Simulation summary

compound; symmetry; system; method; remark; result; experimental value
InGaAlP3; P3m1, No. 156; (11-20) facet, 5.9 Å film; MS2; doubtful: it includes the strain energy of another functional's geometry; surface energy σ 0.87 J/m²; -
TiNbN2; P3m1, No. 156; (11-20) facet, 9.6 Å film; GGA-PBE; -; work function φ 3.46 eV; -
WRh3; P63/mmc, No. 194; (0001) facet, 6.6 Å film; GGA-PBEsol; -; electronic DOS in a window of about ±0.2 eV centered on the Fermi energy 1.447 states/eV per atom; -
silicon disulfide; -; (110) thin film, about 14 Å thick; GGA-PBE; -; ionisation energy 6.77 eV; -
Pb4S3Se; R-3m, No. 166; (11-20) facet, 8.4 Å film; HSE03; -; calculated Eg 1.65 eV; -
TiMoSe2Te2; P3m1, No. 156; neutral Te vacancy (V(Te)) (next to 3 Ti), 24-atom cell, from the pure elements; LDA; doubtful: it includes the strain energy of another functional's geometry; formation enthalpy 0.77 eV; -
Ge4S2SeTe; Pm, No. 6; -; HSE06@PBE; -; calculated lowest direct bandgap 0.951 eV; -
Ta2NbC3; I4/mmm; -; GGA-PBEsol; -; V/N 11.0 Å³ per atom; -
Zn5S2Se2Te; I-4m2, No. 119; -; GGA-PBE; -; V/N 23.3 Å³ per atom; -
Sn2SiGeO8; Pm, No. 6; -; HSE06@PBE; -; calculated Eg 2.94 eV; -
AgCu; P3m1, No. 156; -; GGA-PBEsol; -; "lattice parameter a 2.742 angstrom; cell parameter along the c axis 8.727 angstrom; density 10.02 g/cc; nearest-neighbor distance averaged over all atoms 2.591 angstrom; shortest interatomic distance d_min 2.485 angstrom"; AgCu (amorphous): density 9.75 g/cm³ (metallic glass)
Nb4N5; I4/m, No. 87; (001) facet, 8.6 Å film; GGA-PBEsol; doubtful: it includes the strain energy of another functional's geometry; surface energy σ 1.57 J/m²; -
BiSbSeTe2; C2/m, No. 12; -; r2SCAN+D3(BJ); -; "lattice parameter a 20.58 angstrom; unit cell dimension b 4.248 angstrom; cell parameter along the c axis 7.372 angstrom; density 6.902 g/cc; nearest-neighbor distance averaged over all atoms 2.975 angstrom; β (conventional cell) 96.88 °"; -
B4N3P; Cm, No. 8; -; r²SCAN; -; "lattice parameter a 9.090 angstrom; unit cell dimension b 2.728 angstrom; cell parameter along the c axis 4.779 angstrom; density 3.310 g/cc; nearest-neighbor distance averaged over all atoms 1.623 angstrom; β (conventional cell) 100.3 °"; -
LuTlAsCl; R3m, No. 160; two-dimensional crystal, 1 layer; PBE+D3(BJ); doubtful; electron affinity 3.21 eV; -
antifluorite lithium telluride; -; (311) facet, 11.8 Å film; GGA-PBEsol; -; electron affinity 2.46 eV; -
SnSiGe2; Fmm2; -; PET-MAD-S 1.6 (machine-learned potential); -; E_form 0.17 eV per atom; -
ilmenite-type potassium metaantimonate; -; (11-20) facet, 8.2 Å film; GGA-PBEsol; doubtful: it includes the strain energy of another functional's geometry; surface energy σ 0.74 J/m²; -
MgZnCd2O4; Pm, No. 6; -; GGA-PBEsol; -; average electron effective mass 0.13 m_e; -
TiZr2SiO8; C2/m, No. 12; -; GGA-PBEsol; -; average electron effective mass 1.01 m_e; -
Sc3InN4; C2/m, No. 12; (010) facet, 8.0 Å film; GGA-PBE; -; ionisation energy 3.77 eV; -
WC-type MoN; P-6m2; (11-20) surface, 4.3 Å film; GGA-PBEsol; doubtful: it includes the strain energy of another functional's geometry; surface energy σ 2.33 J/m²; -
rock-salt TiC; Fm-3m; -; r2SCAN+rVV10; -; V/N 10.1 Å³ per atom; volume 10.13 Å³/atom (diffraction)
lithium thiogallate; R3m, No. 160; -; HSEsol; -; calculated Eg 1.67 eV; LiGaS2 (orthorhombic Pna21): band gap 4.15 eV (single crystal, optical absorption)
α-AuTi3; -; -; PET-OMAD-S (machine-learned potential); -; V/N 16.2 Å³ per atom; volume 17.83 Å³/atom (diffraction)
InGaN2; P3m1, No. 156; (11-20) facet, 5.0 Å film; HSE06@PBE; -; calculated lowest direct bandgap 1.626 eV; In0.5Ga0.5N (alloy, wurtzite, P63mc): band gap 1.75 eV (film, 295 K, optical absorption)
CsPbBr2Cl; P4/mmm, No. 123; -; r²SCAN; doubtful: the cell and its end members may not have kept one structure; alloy formation enthalpy from the Pm-3m parent compounds CsPbBr3 and CsPbCl3 1.293 meV per atom; -
KFe2As2; I4/mmm, No. 139; -; GGA-PBEsol; -; "lattice parameter a 3.688 angstrom; cell parameter along the c axis 13.88 angstrom"; a = 3.842, c = 13.861 Å (ThCr2Si2 type, X-ray diffraction)
AuAlS3; Cc, No. 9; -; GGA-PBE; doubtful: it includes the strain energy of another functional's geometry; E_form -0.41 eV per atom; -
OsRu3P8; C2/m; -; GGA-PBEsol; -; E_form -0.68 eV per atom; -
Ga3AlAs4; Pmm2, No. 25; neutral Ga vacancy (V(Ga)) (site 2 of 2), 32-atom cell; GGA-PBEsol; doubtful: the moment doesn't fit the electron count, so bands are partly filled on this k-mesh; "calculated widest band gap in the vicinity of the Fermi level 0.543 eV; calculated gap between the highest occupied and lowest unoccupied levels 0.000 eV"; Ga0.75Al0.25As (alloy, F-43m): band gap 1.81 eV (film, 300 K, direct, reflectivity)
Sc2AlN3; Cmc21, No. 36; (100) facet, 16.0 Å film; GGA-PBE; -; calculated Eg 0.87 eV; -